Computed values

Within PET-MAD-S 1.6+D3(BJ) (machine-learned potential), hexagonal AlBNP (space group P-6m2) (remark: without LO-TO splitting) is found to have an ω_max(Γ) of 1045 cm^-1.

Within PBE, tetragonal Sn2SbTaO6 (space group I4/m) (remark: without LO-TO splitting) is found to have an ω_max(Γ) of 730 cm^-1.

rutile GeO2 (space group P42/mnm) (at 10 GPa) was studied in PBE (remark: without LO-TO splitting), where its ω_max(Γ) equals 842 cm^-1. As measured, GeO2 (rutile, P42/mnm) at ambient pressure has a highest zone-centre phonon of 870 cm⁻¹ (single crystal, B2g, Raman).

Within revPBE, CuAu-I ordered InGaAs2 (space group P-4m2) (-1.5% biaxial strain in the (001) plane) (remark: without LO-TO splitting) is found to have an ω_max(Γ) of 232 cm^-1.

Na6Cl5Br (space group Cmmm) was studied in SevenNet-l3i5 (machine-learned potential) (remark: without LO-TO splitting), where its ω_max(Γ) equals 177 cm^-1.

Within PET-OMat-S (machine-learned potential), cubic Mn2AgTe4 (space group Fd-3m) (remark: without LO-TO splitting) is found to have an ω_max(Γ) of 212 cm^-1.

Within PET-OMAD-S (machine-learned potential), rhombohedral Zr2Ti4NbN7 (space group R-3m) (remark: without LO-TO splitting) is found to have an ω_max(Γ) of 605 cm^-1.

Within PBEsol, cubic BP (space group F-43m) (on the lattice of BAs) (remark: without LO-TO splitting) is found to have an ω_max(Γ) of 683 cm^-1. In experiments on unstrained BP (zinc blende, F-43m), the highest zone-centre phonon is 794 cm⁻¹ (300 K, Raman scattering).